Simulation summary

We ran r2SCAN, quasi-harmonic to first order on ordered TaNiGe$_{0.25}$Si$_{0.75}$ (Pm) and found that its mean linear thermal expansion at 300 K by r2SCAN is 7.4 10⁻⁶/K, its mean linear thermal expansion from 300 to 1000 K by r2SCAN is 8.1 10⁻⁶/K, its mean Grüneisen parameter at 300 K by r2SCAN is 1.82 and its thermal pressure coefficient at 300 K by r2SCAN is 5.08 MPa/K.

When SrTl2In (P4/mmm) (species: O2) is calculated with r2SCAN meta-GGA, the energy given off on taking up O2 is 9.22 eV per molecule and the mass that the first step takes up as O2 is 1.3 %.

When LiNbS$_{2}$ (R3m) is calculated with r2SCAN+rVV10, the net moment is 0.00 μB per atom.

We ran HSE06 hybrid DFT on Na$_{2}$BaMg(CO$_{3}$)$_{2}$F$_{2}$ (P-3m1) (remark: without LO-TO splitting) and found that its top optical phonon is 1520 cm⁻¹.

When Sm2SiO4Te (Pbcm) is calculated with r2SCAN meta-GGA (remark: 4f levels left out), the calculated least direct gap is 2.39 eV.

When Li$_{8}$OF$_{3}$ (R-3m) is calculated with DFT (PBE), the net moment is 0.00 μB per atom.

We ran at 532 nm, r2SCAN carried to HSE06's gap by Miller's rule on PN$_{2}$H (R3) (wavelength: 532) and found that its largest phase-matched effective d at 532 nm is 0.00 pm/V, its phase-matched d²/n³ at 532 nm is 0.00 pm²/V², its powder's d at 532 nm is 3.16 pm/V and its d for like polarisations at 532 nm in the best direction is 4.67 pm/V.

We ran GW (G₀W₀@r2SCAN) on ordered K$_{0.5}$Na$_{0.5}$NbO$_{3}$ (Pmc2$_{1}$) and found that its calculated band gap is 3.79 eV.

When Ge$_{2}$Sb$_{2}$Te$_{5}$ (R-3m) is calculated with r2SCAN+D4 with independent particles and r2SCAN+D4's gap, the electronic permittivity by independent particles is 44.81 and the spread of the onset of absorption between polarisations is 0.17 eV. When Ge2Sb2Te5 (alloy, Fm-3m) is measured, the electronic permittivity is 37.1 (film, FTIR reflectance and ellipsometry).

When BaAcAgO$_{3}$ (Imm2) is calculated with r2SCAN meta-GGA, the calculated least direct gap is 1.89 eV.

We ran r2SCAN with independent particles and HSE06's gap, where absorption reaches 1 per μm on BaNb$_{6}$O$_{16}$ (Amm2) (remark: by direct transitions alone, 0.79 eV above the indirect gap) and found that its photon energy at which absorption reaches 1 per μm is 3.83 eV.

We ran r2SCAN meta-GGA on ThPt$_{3}$ (I4/mmm) and found that its energy of formation is -1.06 eV per atom.